Computed values

As measured, unstrained SiO2 (P3121) has a volume of 12.58 Å³/atom (diffraction). Tersoff (force field) gives SiO2 (space group I-4) (+1.5% biaxial strain in the (110) plane) a volume of 17.0 Å³/atom.
r2SCAN meta-GGA gives hexagonal C1 O1 Zr2 (space group P6_3/mmc) a density of states within about 0.2 eV of the Fermi level of 0.248 states/eV per atom.
r2SCAN meta-GGA predicts that cubic Be2 Si1 (space group Fm-3m) (-0.5% biaxial strain parallel to (001)) has a volume of 12.2 Å³/atom.
DFT (PBEsol) gives rutile-type CaBr2 (under uniaxial strain of +1% in the [110] direction) a mean electron mass of 0.77 m_e.